Crystal, Space group, Case, Theory, Remark, Result
NaNbB2O6, #36, -, r2SCAN, -, mean surface energy of the equilibrium morphology 0.31 J/m2; proportion of the equilibrium particle surface occupied by the dominant facet type 72 %; ECS flatness 5.12; 5 nm particle formation energy -2.553 eV per atom
Ba6Sr4V6O25, #1, -, r2SCAN, -, V/N 17.1 A^3/atom
Tl2In2SeS3, #15, -, r²SCAN+rVV10, -, magnetic moment 0.00 μB per atom
Ca3Ag8PdV16O48(001) surface, #75, -, r2SCAN, may be polar, E_surf 0.62 J/m2
MgCd5Sn6As12, #5, -, HSE06, -, calculated bandgap 0.40 eV
Sc3C2, #12, -, r2SCAN, -, ΔE vs. competing phases 37 meV per atom; E_coh 6.05 eV per atom; density of states at the Fermi level 0.17 per eV per atom
Tb2PbO, P4/nmm, (001) surface, RPBE, -, DFT (RPBE) adsorption energy for N* 0.09 eV
NaLi7Zn4Ge4Se8S8, P1, "(010) surface, against: water", "HSE06, as a correction to r²SCAN+rVV10", from the mean of two faces 0.6 eV apart, E_vac − E_VBM (HSE06) 6.06 eV; electron affinity χ calculated with HSE06 3.08 eV
Ta8AsS(001) surface, #51, -, r2SCAN, -, work function φ 4.43 eV
Ta3CrC4, #166, -, r2SCAN, -, V/N 10.7 A^3/atom
TaBr3, #221, -, r²SCAN+rVV10, -, V/N 32.2 A^3/atom
La2Ni3PdSb4, #129, -, r2SCAN, -, V/N 20.8 A^3/atom
Zr2IrAl3(11-20) surface, #166, -, r2SCAN, -, E_surf 2.03 J/m2
CsGaSi2As4, #119, -, HSE06+D3, -, magnetic moment 0.00 μB per atom
Ti3W4C7, P63/mmc, -, r2SCAN, -, G 256 GPa; Young's modulus 613 GPa
CsAlAs2Se5, #1, germanium-for-arsenic substitution, "r²SCAN, against HSE06's band edges", -, acceptor transition level relative to the valence band maximum 1.31 eV; energy separation between the deepest defect level and the nearest band edge 1.23 eV
La2BiO2, Cmce, -, r2SCAN, -, magnetic moment 0.00 μB per atom
Ni7In4, P63/mmc, -, r2SCAN, -, formation enthalpy -0.09 eV per atom
Nd8V7SiO32, Pmm2, -, r2SCAN, 4f moments left out; the magnetic order is undecided, "site magnetic moment (max.) 0.19 Bohr magnetons; saturation magnetization 0.02 T; lowest energy among non-FM spin configurations, referenced to FM 0.0 meV per magnetic atom"
AgMgAlS3, #9, -, r²SCAN+rVV10, -, G 19 GPa; Young's modulus 53 GPa
NaSr4SnSe2S2, #13, -, r2SCAN, -, magnetic moment 0.00 μB per atom
IrPd4Sb5(102) surface, #15, -, r2SCAN, perhaps lowered by a distortion, E_surf 0.78 J/m2
MgIrO4, #14, -, r2SCAN, -, elongation of the equilibrium morphology 1.5; ECS flatness 1.02; proportion of the equilibrium particle surface occupied by the dominant facet type 55 %; mean surface energy of the equilibrium morphology 1.22 J/m2; 5 nm particle formation energy -1.344 eV per atom; Wulff shape sphericity Ψ 0.88
LiNi2Si2(103) surface, #139, spin polarization neglected, PBEsol, -, work function φ 4.49 eV
Sc2BiAs, P4/nmm, -, r2SCAN, -, V/N 23.9 A^3/atom
La3SbN, #221, -, r2SCAN, -, G 42 GPa; Young's modulus 108 GPa
CaAlSiN3, #9, -, "an estimate of Ce³⁺'s light (r²SCAN+U ΔSCF and a learned potential's force constants, scaled to measurement)", -, estimated Ce³⁺ 5d→4f emission energy 2.31 eV
Sr15Co2Sc2Ti6O35, P-1, -, HSE06, -, calculated bandgap 1.73 eV
Ba4La2Cu5TiO14, P4/mmm, -, r2SCAN, -, "site magnetic moment (max.) 0.59 Bohr magnetons; saturation magnetization 0.00 T; abs((N_↑ − N_↓)/(N_↑ + N_↓)) at E_F 0.00 %; lowest energy among non-FM spin configurations, referenced to FM -47 meV per magnetic atom"
AlIrO4, Cmmm, -, HSE06, -, calculated bandgap 1.12 eV
Cu2NiTcO4, P-1, -, r²SCAN+U, -, G 49 GPa; Young's modulus 133 GPa
YBiSeS2, #160, -, rev-vdW-DF2, -, formation enthalpy -1.26 eV per atom